Computed values

* SO3 [P6322]: WC volume 7.5 Å3/atom [expt.: SO3 (Pna21): volume = 14.49 Å³/atom (diffraction)]